First-principles data

RhPt2Cu4Ni (I4/mmm), -1.5% biaxial strain in the (001) plane by HISS+SOC → computed Eg 0.00 eV
hexagonal barium aluminate (P6_322), (0001) plane strained biaxially by -2.4% by mBJ → computed Eg 6.62 eV; vs expt.: BaAl2O4 (P63): optical gap = 6.5 eV (roughly, at 10 K, by ultraviolet excitation spectroscopy, on a powder)
tetragonal Y2W (I4/mmm) by AM05 → computed Eg 0.00 eV
akimotoite (MgSiO3) (R-3), +3% biaxial strain in the (11-20) plane by B3LYP → computed Eg 7.95 eV; vs expt.: unstrained MgSiO3 (enstatite, Pbca): band gap = 8.8 eV (300 K, normal-incidence specular reflectance)
Ca2NiN2 (I4/mmm) by HSE → computed Eg 2.47 eV
tetragonal Dy2CuGa (P4/mmm), uniaxially strained by -1.5% along [001] by HSE (remark: not the ground state) → computed Eg 0.00 eV
hexagonal CsLuTe2 (P6_3/mmc) by LDA → computed Eg 0.97 eV
orthorhombic Hf2NbC2N (Imm2) by LDA (VWN) → computed Eg 0.00 eV
trigonal WMo5N3 (P3m1), (0001) biaxial strain, ε∥ = +3%, ε⊥ = 0 by HSE → computed Eg 0.00 eV
tetragonal Zr8W (I4/mmm), (001) plane strained biaxially by +0.5% by HSE → computed Eg 0.00 eV
tetragonal Sr2CuGaO3S (P4/nmm), +5.4% [001]/[110] shear strain by HSE → computed Eg 2.02 eV; vs expt.: unstrained Sr2CuGaO3S (P4/nmm): band gap = 2.43 eV (powder, diffuse reflectance)
trigonal CdTiN2 (P3m1), at the lattice parameters of ZnTiN2 by TASK → computed Eg 1.95 eV
TaW3S5Te3 (P3m1) by rMS-RPBEl → computed Eg 0.00 eV
monoclinic C2H6Cl2STe (P2_1) by HSEsol → computed Eg 3.26 eV
monoclinic Ba3Sr3Pb2SbGe3 (C2) by r²SCAN → computed Eg 0.00 eV
Lu2C2N4O (C2/c), on the lattice of La2C2N4O by r2SCAN0 → computed Eg 5.35 eV